| Crystal | Symmetry | System | Method | Result | expt. |
|---|---|---|---|---|---|
| wolframite-type indium tantalate | - | +2% biaxial strain in the (010) plane | DFT (r2SCAN) | lattice parameter a 4.946 Å; b 5.696 Å; unit-cell edge length c 5.283 Å; ρ 8.031 g/cm³; mean distance to the closest neighbouring atom 1.978 Å; min. In–1NN distance 2.150 Å | InTaO4 (P2/c): a = 4.829, b = 5.779, c = 5.159 Å (powder XRD, on the paper's own axes) |
| SrCd<sub>6</sub>Zn<sub>4</sub> | #187 | - | HISS | computed VBM–CBM gap 0.00 eV | - |